compound; space group; functional; second-order elastic constant C44 [GPa]; Poisson's ratio (Hill); polycrystalline longitudinal sound velocity [km s⁻¹]; polycrystalline transverse sound velocity [km s⁻¹]; Debye temperature derived from elastic moduli [K]; expt.
molybdenum; Im3̄m; DFT-PBEsol; 107.3; 0.305; 6.585; 3.490; 467.4; C44 110 GPa (single crystal, 293 K, ultrasonic), Poisson's ratio 0.31 (bcc, 298 K), longitudinal speed of sound 6.451 km/s (298 K, quasi-isotropic), transverse speed of sound 3350 m/s (bcc), Debye temperature 460 K (calorimetric, low-temperature specific heat)